rhombohedral Li6BaBi2Te [R3m], temperature: 600, bands: hse06, carriers: electrons, doping: 19; perturbation theory (r2SCAN); electronic relative permittivity ε_el provided to AMSET: 8.7
orthorhombic RhGa3 [Cmcm]; r²SCAN; total magnetic moment per atom: 0.00 μB per atom
YBi2AlO6 [R3]; r²SCAN; density ρ: 7.74 g cm⁻³; energy relative to competing phases: 121 meV per atom; cohesive energy E_c: 5.28 eV per atom
monoclinic W2RhPt3 [C2]; Ziman's formula (on r2SCAN's electron-phonon coupling, with PBEsol's spin-orbit correction); phonon-limited TCR at 300 K (r2SCAN, including any SOC correction): 0.358 % per K
trigonal CaIn2SbAs [P-3m1]; HSE06+D3; E_f: -0.59 eV per atom
monoclinic yttrium diselenide [C2/m], temperature: 300; Boltzmann equation in PET-MAD, on a structure that the potential relaxed and DFT didn't; relative coherence contribution to the lattice thermal conductivity at 300 K (BTE, machine-learned potential): 3.37 %; proportion of heat-carrying phonon scattering due to 4-phonon interactions at 300 K (Peierls-Boltzmann equation, machine-learning force field): 5.3 %; phonon mean free path at which the normalized cumulative κ_L reaches 0.5 (BTE with an MLFF, T = 300 K): 16.7 nm; κ_lat (a axis, 300 K, MLIP-BTE): 4.14 W/(m K); MLIP-based phonon thermal conductivity in the b direction at 300 K from Boltzmann transport theory: 3.07 W/(m K); c-axis phonon thermal conductivity κ_ph at T = 300 K (Boltzmann transport equation, MLFF): 3.64 W/(m K)
tetragonal TaNb3B4O16 [P-4m2], temperature: 300; Boltzmann equation in r2SCAN; r2SCAN BTE lattice thermal conductivity at 300 K, averaged over x, y and z: 33.08 W/(m K); r2SCAN phonon thermal conductivity κ_ph in the direction of poorest heat conduction at 300 K: 30.1 W/(m K); max-to-min anisotropy ratio of the phonon thermal conductivity at 300 K from r²SCAN BTE calculations: 1.30; mean fractional phonon linewidth at T = 300 K from r²SCAN Boltzmann transport calculations: 0.66 %; fraction of the phonon thermal conductivity carried by interband tunneling at 300 K (r2SCAN BTE): 1.69 %
orthorhombic TlNbS3 [Pnma]; r2SCAN+rVV10; total magnetic moment per atom: 0.00 μB per atom
Ni(ClO3)2 [P21/c], temperature: 300, mass of: Cl, mass: 79.9; Boltzmann equation in the hybrid HSE06, with Cl's mass set to 79.9 (remark: without scattering by spins); direction-averaged lattice thermal conductivity κ_lat at 300 K from the HSE06 phonon BTE with one element's atomic mass altered: 2.21 W/(m K); κ_L along the highest-κ_L direction with one element's mass modified (BTE, HSE06, 300 K): 2.99 W/(m K); phonon thermal conductivity κ_ph in the lowest-κ direction at 300 K, from the Boltzmann equation with the HSE06 hybrid functional and a modified mass for one element: 1.45 W/(m K); κ_ph along the most conductive direction divided by κ_ph along the least conductive at 300 K (Peierls–Boltzmann equation, HSE06, one element's mass artificially changed): 2.06; average isotopically pure lattice thermal conductivity at 300 K (BTE, HSE06, atomic mass of one element changed): 2.22 W/(m K); a-axis phonon thermal conductivity κ_ph at T = 300 K from HSE06 Boltzmann transport with one element's mass artificially changed: 2.98 W/(m K)
tetragonal Sc2PS [P4/mmm]; r²SCAN; minimum over directions of the r2SCAN phonon-limited resistivity ρ at 300 K: 15.18 μΩ-cm; ρ_max/ρ_min over crystal directions in r2SCAN: 1.15; Ziman resistivity ρ_e-ph at T = 77 K (r²SCAN): 1.60 μΩ-cm; temperature coefficient of the phonon-limited resistivity at 300 K in r2SCAN: 0.393 % per K; τ_Drude (300 K, r2SCAN): 11.7 fs; r2SCAN plasma frequency: 5.00 eV
cubic Sc3MgC [Pm-3m], (100) slab; r²SCAN; specific surface energy: 1.20 J/m^2
cubic LiAlGe [F-43m]; r²SCAN; average volume per atom: 17.7 A^3/atom; vs experimental value: volume 17.81 Å³/atom (293 K, diffraction)